ordered Mg0.25Zn0.75O (P21/m), neutral Zn-site vacancy (site 1 of 3), 32-atom supercell by r²SCAN+D4 => calculated width of the largest electronic gap close to E_F 2.468 eV, calculated occupied-unoccupied gap 0.000 eV; vs measured: Mg0.25Zn0.75O (alloy, P63mc): band gap = 3.83 eV (film, optical absorption)
Hf6IrPt (Pm-3) by r²SCAN => ρ 15.79 g/cm³, avg. NN distance r_NN 2.753 angstrom, mean separation ⟨d⟩ between platinum and its 12 closest neighbors 2.993 angstrom, mean separation ⟨d⟩ between iridium and its 12 closest neighbors 2.992 angstrom